Computed values

Q: What does DFT-PBEsol give for a sheet of ReSSe [P-3m1] (2 layers)?
A: The workfunction is 4.1 eV.

Task: estimate the vdW-DF-cx result for the (100) surface of ZrNiGe2 [Pmn21] (7.8 Å film).
Answer: workfunction 3.9 eV

Q: What does RPBE give for the (11-20) surface of Co2Pd [P-3m1] (6.6 Å film)?
A: The workfunction is 4.0 eV.

Measurements on Fe (Im-3m) find a work function of 4.67 eV ((001) face).
Task: estimate the DFT-PBEsol result for the (001) surface of Fe [Fm-3m, No. 225] (film 5.1 angstroms in thickness) (remark: doubtful).
Answer: workfunction 5.1 eV

Q: What does PBE+D3(BJ) give for a sheet of VAsBr [P3m1, No. 156] (3-layer) (remark: doubtful)?
A: The workfunction is 3.8 eV.

Task: estimate the DFT-PBEsol result for the (100) surface of Li2Sn5 [P4/mbm, No. 127] (film 10.2 angstroms in thickness).
Answer: workfunction 3.9 eV

Task: estimate the DFT (r2SCAN) result for the (110) surface of MnAu4 [I4/m, No. 87] (film 9.1 angstroms in thickness).
Answer: workfunction 4.9 eV

Task: estimate the hybrid DFT (HSE06) result for the (001) surface of RuSbS [P21/c] (11.5 Å film).
Answer: workfunction 5.0 eV

Task: estimate the DFT-PBEsol result for the (010) surface of MnP-type PdGe [Pnma] (7.2 Å film).
Answer: workfunction 4.6 eV

Task: estimate the DFT-PBEsol result for the (001) surface of B11 ZrAg [P4/nmm, No. 129] (film 13.1 angstroms in thickness).
Answer: workfunction 4.1 eV

Q: What does DFT-PBE give for a (110) film of NaLiGaH2 (~8 Å thick, indexed on the ordered crystal's axes, outermost Na replaced by K)?
A: The workfunction is 1.6 eV.

Task: estimate the PBE+D3(BJ) result for a sheet of Sc2Bi2As3I3 [C2/m, No. 12] (2-layer).
Answer: workfunction 5.0 eV

Task: estimate the r2SCAN+SOC result for the (101) surface of Th2Ag [I4/mcm, No. 140] (film 11.3 angstroms in thickness).
Answer: workfunction 3.3 eV

Task: estimate the DFT-PBE result for a (10-10) film of CV2 (≈10 Å thick, V → W substitution at the outermost V sites).
Answer: workfunction 4.0 eV

Task: estimate the DFT (LDA) result for the (110) surface of NiMg [Pm-3m, No. 221] (film 6.4 angstroms in thickness).
Answer: workfunction 4.2 eV

Q: What does DFT (LDA) give for a sheet of In2GaTe4 [P3m1] (1 layer) (remark: doubtful)?
A: The workfunction is 4.1 eV.